Formula	Symmetry	System	measured	Functional	Remark	Result
SSe₅Sn₂Ti	P3m1	-	-	r²SCAN+rVV10	-	calculated HOMO-LUMO gap 0.181 eV
Ba₂O₆PbZr	P4/mmm	-	-	DFT (PBEsol)	-	unit-cell parameter a 4.242 Å; length of lattice vector c 8.441 Å; calculated density 7.315 g/cm3; mean nearest-neighbor separation 2.275 Å; average distance from Pb to its 6 nearest neighbors 2.134 Å
CoNi2Al2	Imm2	-	-	SevenNet-0 (machine-learned potential)	doubtful: it relaxed to a cell whose proportions differ from the given one's by over 8%	volume 12.2 A^3/atom
PdPtSi₂	Pmc2₁	-	-	PET-OMAD-S (machine-learned potential)	without LO-TO splitting	highest Γ-point phonon frequency 391 cm^-1
ReRuB4	P-6m2	neutral Re vacancy, 24-atom cell, from the pure elements	-	DFT-LDA	doubtful: it includes the strain energy of another functional's geometry	energy of formation 6.49 eV
GeO₈Sn₃	Cmmm	neutral O vacancy (V_O) (site 2 of 3), 24-atom supercell, referenced to the pure elements	-	DFT (PBEsol)	-	energy of formation 3.76 eV
Al₅As₂P₃	I-4m2	substitutional Zn impurity at the Al site (Zn_Al) (next to 4 As), substitution level 1/25	-	r2SCAN meta-GGA	-	unit-cell parameter a 3.921 Å; length of lattice vector c 27.89 Å; average distance from the dopant site to its 4 nearest neighbors 2.435 Å; relative change in volume per atom -0.053 %
Mo₃S₄Te₄W	P3m1	substitutional Cl impurity at the S site (Cl_S) (site 3 of 4), substitution level 1/16	-	r²SCAN+rVV10	-	substitutional energy 0.77 eV
alpha-GeS	Pnma	substitutional As impurity at the S site (As_S), substitution level 1/16	-	DFT (PBEsol)	-	unit-cell parameter a 10.27 Å; lattice parameter b 3.651 Å; length of lattice vector c 4.181 Å; average distance from the dopant site to its 3 nearest neighbors 2.537 Å; relative change in volume per atom 0.009 %
zinc-blende SZn(110) slab	F-43m	thickness t = 5.7 Å	ionisation energy = 7.5 eV ((110) face, photoemission)	HSE06 hybrid DFT	-	valence band maximum below the vacuum level 6.67 eV
CN₂Ti₃	P-3m1	substitutional Mo impurity at the Ti site (Mo_Ti) (next to 6 N), doped with 8.33% molybdenum	-	DFT (PBE)	-	unit-cell parameter a 3.031 Å; length of lattice vector c 7.410 Å; average distance from the dopant site to its 6 nearest neighbors 2.174 Å; relative change in volume per atom 0.351 %
S₂SeTeZn₄	Pm	neutral S-on-Se antisite defect (S_Se), 32-atom supercell, referenced to the pure elements	-	DFT (PBE)	-	energy of formation -0.08 eV
rock-salt HfN	Fm-3m	(001) surface, 13.6 Å film	bulk HfN (Fm-3m): band gap = 0 eV (a metal, no gap)	DFT (PBEsol)	-	calculated energy gap 0.00 eV
Hg₂SSe	P3m1	substitutional Br impurity at the Se site (Br_Se), substitution level 1/9	-	MACE-MPA-0 (machine-learned potential)	-	substitutional energy -0.47 eV
Cu₂MgTi(110) slab	P4/mmm	thickness t = 8.8 Å	-	DFT (PBE)	doubtful	spin polarization near EF 7.20 %
TaMoN2	-	(10-10) film, about 7 Å thick, with As for the outermost N	-	DFT (PBEsol)	-	mean nearest-neighbor separation 2.210 Å; distance between the outermost atomic planes 8.314 Å; minimum distance d_min from a substitution site to any atom in the rest of the slab 2.670 Å
N₃NbTa₂	P-62m	-	-	DFT (PBEsol)	-	mean density of states in a window of roughly ±0.4 eV centred on EF 0.111 states/eV per atom
AlO₃Sc	R3	substitutional Ti impurity at the Sc site (Ti_Sc) (site 2 of 2), substitution level 1/8	-	RPBE	-	total magnetic moment per cell 0.998 μB; maximum local spin moment 0.758 μB
S₄SeTeZn₆	P3m1	neutral Zn vacancy (V_Zn) (site 3 of 6), 36-atom supercell, referenced to the pure elements	-	PET-OMAD-S (machine-learned potential)	-	energy of formation 2.96 eV
Nb3WO8	C2/m	-	-	DFT (PBEsol)	-	E_form -2.47 eV atom⁻¹
Mo₃W₄(110) slab	I4/mmm	thickness t = 11.1 Å	-	PET-OMAD-S (machine-learned potential)	-	surface formation energy 3.29 J m-2
cubic BaCl₂	-	substitutional K impurity at the Ba site (K_Ba), doped with 25% potassium	-	DFT (PBEsol)	-	calculated maximum gap around the Fermi energy 5.508 eV; calculated HOMO-LUMO gap 0.000 eV
CaSb₂Zn₂(10-11) slab	P-3m1	thickness t = 6.9 Å	-	r2SCAN meta-GGA	-	EA 3.62 eV
GeSe2	P-3m1	Al substituting for Ge, 1 in 9	-	r²SCAN+rVV10	doubtful	mean density of states in a window of roughly ±0.4 eV centred on EF 0.295 states/eV per atom